Calculated properties

boron nitride, Al incorporated on the B sublattice (Al_B) in a sheet, 1 in 16 by GGA-PBE (remark: doubtful) -> electron affinity χ 2.0 eV
monoclinic Hf1 S2 Se2 Sn1 (Cm, No. 8) by PBE+D3(BJ) -> mass density 6.026 g/cm³, nearest-neighbor distance averaged over all atoms 2.605 Å, a 24.92 Å, unit-cell edge length b 3.708 Å, cell parameter along the c axis 6.406 Å, lattice angle β of the conventional cell 104.8 deg
fcc cobalt metal, (110) slab, 12.4 Å film by GGA-PBE -> WF 4.4 eV [experimental value: Co (fcc, Fm-3m): work function 5 eV]
monoclinic ordered Ga₀.₇₅Al₀.₂₅As (Cm, No. 8) by MACE-MPA-0 (machine-learned potential) -> average volume per atom 24 Å³ per atom
trigonal C2 Si1 Ta1 (P3m1, No. 156), N incorporated on the C sublattice (N_C) (site 1 of 6), 1 in 24 by r2SCAN meta-GGA -> ΔE_sub -1.0 eV
hexagonal trisodium bismuthide (P6₃/mmc, No. 194), (0001) slab, 11.2 Å film by DFT-LDA -> WF 4.0 eV
B1 zirconium(III) nitride, (001) slab, 13.8 Å film by vdW-DF (remark: doubtful: it includes the strain energy of another functional's geometry) -> E_surf 1.4 J/m^2
tetragonal bismuth oxyselenide (I4/mmm, No. 139), (101) slab, 3.7 Å film by r2SCAN+rVV10 (remark: doubtful: it includes the strain energy of another functional's geometry) -> E_surf 0.5 J/m^2
ilmenite-type zinc metatitanate, (0001) slab, 4.7 Å film by GGA-PBE -> nearest-neighbor distance averaged over all atoms 1.900 Å, film thickness measured between the outermost atomic centers 2.955 Å, minimum interatomic distance 1.899 Å
Sr2ZrRuO6 (I4/m) by GGA-PBEsol -> average volume per atom 13 Å³ per atom
trigonal C3 Nb1 Ta2 (P3̄m1, No. 164), W incorporated on the Nb sublattice (W_Nb), 1 in 4 by PET-MAD-S 1.6 (machine-learned potential) -> ΔE_sub 1.8 eV
rhombohedral Ba1 Br1 P1 Yb1 (R3m, No. 160), (112̄0) slab, 6.7 Å film by SevenNet-l3i5+D3(BJ) (machine-learned potential) -> E_surf 0.8 J/m^2
rhombohedral Cd1 Ni1 O6 Ti2 (R3, No. 146), Bi incorporated on the Cd sublattice (Bi_Cd), 1 in 4 by PW91 (remark: doubtful: it includes the strain energy of another functional's geometry) -> ΔE_sub 1.1 eV
AgMgZn (Cmcm) by DFT-LDA -> electronic DOS in a window of about ±0.4 eV centered on the Fermi energy 0.270 states/eV per atom
TiMoCo2Si2 (Pmn21), (100) surface, 5.4 Å film by r2SCAN meta-GGA (remark: doubtful: it includes the strain energy of another functional's geometry) -> E_surf 3.1 J/m^2
monoclinic C6 Nb1 Sr1 Ta2 (Cm, No. 8) by GGA-PBE -> average nearest-neighbor distance around Nb (CN = 6) 2.262 Å, average nearest-neighbor distance around Ta (CN = 6) 2.232 Å
rhombohedral In1 Sb1 Se1 Te2 (R3m, No. 160), 2D sheet, 1 layer by PBE+D3(BJ) -> cleavage energy 0.4 J/m^2
monoclinic ordered Si₀.₂₅Ge₀.₇₅S₂ (C2, No. 5) by GGA-PBE -> calculated E_gap 1.6 eV
2H delafossite GaCuO₂, (101̄0) slab, 10.5 Å film by GGA-PBE -> E_surf 0.6 J/m^2
trigonal trimagnesium dibismuthide, (112̄0) slab, 7.0 Å film by GGA-PBEsol (remark: doubtful) -> WF 4.3 eV
Al3In3Ga2P2As6 (Pm) by RPBE+D3 (remark: doubtful: it includes the strain energy of another functional's geometry) -> ΔE_mix vs. Pm In₃GaPAs₃ and Pm Al₃GaPAs₃ 8.181 meV/atom
orthorhombic vanadium oxymonochloride (Pmmn, No. 59) by DFT-LDA (remark: doubtful: it includes the strain energy of another functional's geometry) -> enthalpy of formation -2.0 eV per atom [experimental value: formation enthalpy -607 kJ/mol, or -2.097 eV/atom (298.15 K)]
KMgAs (Pmmn), Bi substituting for Mg, under -3% of biaxial strain in the (100) plane (on the ordered crystal's own axes), 1 in 8 by PBEsol0 (remark: doubtful) -> M_tot per cell 0.250 μB, maximum local spin moment 0.073 μB
Ge2SiN4 (P21/m), (010) surface, 6.1 Å film by GGA-PBEsol -> electron affinity χ 4.8 eV
monoclinic ordered CuGa₀.₅Al₀.₅O₂ (C2/m, No. 12), neutral vacant Cu site (Va_Cu), under +2.4% of biaxial strain in the (10-10) plane, 32-atom cell by AM05 (remark: doubtful) -> M_tot per cell 0.000 μB, maximum local spin moment 0.001 μB
orthorhombic Ge1 Ni1 Pd1 Si1 (Pmm2, No. 25) by SevenNet-0 (machine-learned potential) -> shear modulus (VRH average) 18.71 GPa, Hill Young's modulus EH 53.88 GPa, elastic tensor component C11 150.5 GPa, elastic tensor component C12 144.8 GPa, elastic tensor component C13 121.6 GPa, elastic tensor component C33 311.7 GPa
orthorhombic ordered Ti₀.₅Zr₀.₅Ge₀.₅Si₁.₅ (C222, No. 21) by GGA-PBE (remark: doubtful: it includes the strain energy of another functional's geometry) -> enthalpy of formation -0.5 eV per atom
rhombohedral Bi1 Fe1 La1 O6 Sc1 (R3, No. 146) by MACE-MPA-0 (machine-learned potential) (remark: not the ground state) -> shear modulus (VRH average) 52.73 GPa, Hill Young's modulus EH 136.5 GPa, elastic tensor component C11 239.9 GPa, elastic tensor component C12 122.0 GPa, elastic tensor component C13 66.17 GPa, elastic tensor component C33 112.2 GPa
cubic O1 S6 Se1 Zn8 (F4̄3m, No. 216) by GGA-PBEsol -> average volume per atom 19 Å³ per atom
gamma-GaSe (R3m) by r2SCAN+D3(BJ) -> average volume per atom 24 Å³ per atom [experimental value: GaSe (P63/mmc): volume 24.13 Å³/atom (diffraction)]
hexagonal niobium(IV) selenide (P6₃/mmc, No. 194) by PBE+D3(BJ) -> enthalpy of formation -0.8 eV per atom
tetragonal Cs1 Mn2 P2 (I4/mmm, No. 139), K incorporated on the Cs sublattice (K_Cs), 1 in 5 by DFT-LDA -> electronic DOS in a window of about ±0.4 eV centered on the Fermi energy 0.776 states/eV per atom, spin polarization around the Fermi energy -54.51 %, M_tot per cell 16.58 μB, maximum local spin moment 1.637 μB